First-principles data

## monoclinic AgLa₂OP₂ in C2/m, #12
r2SCAN results
volume: 21 Å³/atom

## perovskite NaSbO3 in Pnma
HSE06 (on a learned potential's structures, which DFT didn't relax again where its forces were small, with any size correction from that potential's own relaxations, and in HSE06's lattice) results
remark: here with no correction for the supercell's size
migration barrier for O by vacancies along the easiest path, by HSE06: 0.80 eV

## orthorhombic Au₁₀CaZn₂ in Fmmm, #69
r2SCAN results
magnetic moment: 0.0 μB/atom

## NaHgI3 in C2/c
r²SCAN+rVV10 results
elongation of the equilibrium shape: 1.158
flatness of the equilibrium shape: 1
share of the equilibrium shape on its main form of face: 17 %
mean surface energy of the equilibrium shape: 0.18 J/m²
formation energy of a 5 nm particle: -0.700 eV per atom
sphericity of the equilibrium shape: 0.96

## Li3Cu4Si2 in P-3m1
r2SCAN results
volume: 12 Å³/atom

## orthorhombic Co₂P, spin-paired calculation
r2SCAN results
density: 7.98 g/cm³
cohesive energy: 4.64 eV/atom
states at Fermi level: 1.02 per eV per atom
expt.: Co2P (Pnma): density = 7.55 g/cm³ (theoretical density)

## LaNi4Al in Cmmm
r2SCAN results
magnetic moment: 0.0 μB/atom

## triclinic P₈S₁₅Se₈TeZn₈ in P1, #1
r²SCAN+D4 results
shear modulus: 17 GPa
Young's modulus: 42 GPa

## tetragonal Na₂Se₄SnSr(1 0 0) slab in I4̄2m, #121
DD-RSH-CAM, as a correction to r²SCAN+rVV10 results
ionisation energy by DD-RSH-CAM: 7.09 eV
electron affinity by DD-RSH-CAM: 3.49 eV

## rhombohedral O₆SbSc₃ in R3̄, #148
r2SCAN results
volume: 13 Å³/atom

## monoclinic Ca₂GaPt₂ in C2/c, #15
r2SCAN results
bulk modulus: 84 GPa

## orthorhombic AgSr in Pnma, #62
r2SCAN results
volume: 32 Å³/atom
expt.: volume = 31.64 Å³/atom (diffraction)

## tetragonal AlKTe₂ in I4/mcm, #140
HSE06 results
volume: 33 Å³/atom

## monoclinic Al₂Ca₃P₄(1 0 1̄) slab in C2/c, #15
HSE06, as a correction to r²SCAN+rVV10 results
ionisation energy by HSE06: 4.29 eV
electron affinity by HSE06 at the most stable face: 2.39 eV

## tetragonal BeMg₄S₁₆Zn₁₁ in I4̄2m, #121
evGW0 results
computed band gap: 4.4 eV

## monoclinic As₆NiRh(0 1 0) slab in C2/m, #12, spin-paired calculation
r²SCAN+rVV10 results
surface energy: 1.0 J/m2

## tetragonal AgAlCd₂Te₄ in I4̄2m, #121
HSE06 results
computed band gap: 1.8 eV

## Zn3TeS2 in Cmc21
r²SCAN+rVV10 results
bulk modulus: 69 GPa

## UCu4Si2 in Cmmm
r2SCAN results
formation energy: -0.3 eV/atom

## hexagonal In₃Ni₂Sc₃ in P6̄2m, #189
r2SCAN results
volume: 19 Å³/atom

## Ca15CdAl24O52 in R3m
HSE06 results
computed band gap: 5.3 eV

## orthorhombic OsS₂ in Pnnm, #58
r2SCAN results
shear modulus: 132 GPa
Young's modulus: 319 GPa

## monoclinic CoNiSb₆ in C2/m, #12
r2SCAN results
volume: 24 Å³/atom

## monoclinic AgF₄LiO₄V₂ in P2/c, #13
HSE06+D3 results
computed band gap: 3.5 eV